Al4W2Mo3 in P-3m1 by PBEsol → volume 15.1 Å³ per atom
SeO in Ama2 by rev-vdW-DF2 → volume 17.4 Å³ per atom
CsGdO2 in P63/mmc, +4.5% biaxial strain in the (0001) plane by TM → volume 20.1 Å³ per atom
TiPt3Cu2 in Cmmm by BEEF-vdW → volume 14.6 Å³ per atom
CoPt4Ni2Cu in P4mm by PET-OMat-S (machine-learned potential) → volume 13.5 Å³ per atom
TiMoInC in P63mc by PBEsol → volume 14.3 Å³ per atom
Mn3Ir in I4/mmm, +2.4% biaxial strain in the (001) plane by MACE-MPA-0 (machine-learned potential) → volume 12.6 Å³ per atom
IrN2 in P21/c by PET-MAD-S 1.6 (machine-learned potential) → volume 9.2 Å³ per atom
Hf6RuRh in I4/mmm by HSE06 → volume 19.7 Å³ per atom
Na5CuN2 in I4/mmm, +1% uniaxial strain along [001] by r²SCAN → volume 23.1 Å³ per atom
B2 FeAl by EAM (force field) → volume 13.5 Å³ per atom; vs observed: volume = 12.32 Å³/atom (diffraction)
ordered Ge0.8Si0.2C in Cm, +1.5% uniaxial strain along [010] by r²SCAN → volume 11.9 Å³ per atom
SiCl4 in I-43m, at 1 GPa by LDA → volume 26.5 Å³ per atom
HfWO5 in C2/m, Cm order with 86% unlike pairs by r²SCAN → volume 14.1 Å³ per atom
Au5Cu3 in I4mm, at 8 GPa by r²SCAN → volume 14.7 Å³ per atom
PtNi2 in P-3m1 by WC → volume 12.4 Å³ per atom
InSnS in R-3m by rev-vdW-DF2 → volume 30.0 Å³ per atom
monoclinic KO3Cl by PBEsol → volume 17.2 Å³ per atom; vs observed: volume = 17.05 Å³/atom (diffraction)
Fe6GaSi in R-3m by PBEsol → volume 11.0 Å³ per atom
L12 PdCu3, -0.75% uniaxial strain along [110] by PET-OMat-S (machine-learned potential) → volume 12.7 Å³ per atom; vs observed: unstrained PdCu3 (Pm-3m): volume = 12.56 Å³/atom (diffraction)
scheelite LuNbO4 by PET-OMat-S (machine-learned potential) → volume 12.1 Å³ per atom
Sc2BiSe in Pmmn by HSE06 → volume 23.4 Å³ per atom
PtAg in R-3m by EAM (force field) → volume 15.7 Å³ per atom
Ru3CuGa4 in R-3m, at 12 GPa by r²SCAN → volume 12.7 Å³ per atom
Cd3Hg2SSe4 in R3m, -1% uniaxial strain along [0001] by PET-MAD-S 1.6 (machine-learned potential) → volume 28.4 Å³ per atom
In3BiTe4 in I4/mmm by PBEsol → volume 30.6 Å³ per atom
Ta2AlWN2 in P21/m by SevenNet-0 (machine-learned potential) → volume 12.3 Å³ per atom
Ta4CoRh in F-43m by MS-B86bl (remark: not the ground state; doubtful) → volume 16.9 Å³ per atom
CaPdO3 in P63/mmc by HSE06 → volume 12.7 Å³ per atom
Li3MgRe2Pd18 in I4mm by PBEsol → volume 14.3 Å³ per atom
PdPt5B2 in Immm by r²SCAN → volume 13.5 Å³ per atom
Ba2CoCuN2 in Pmmm by r²SCAN → volume 19.2 Å³ per atom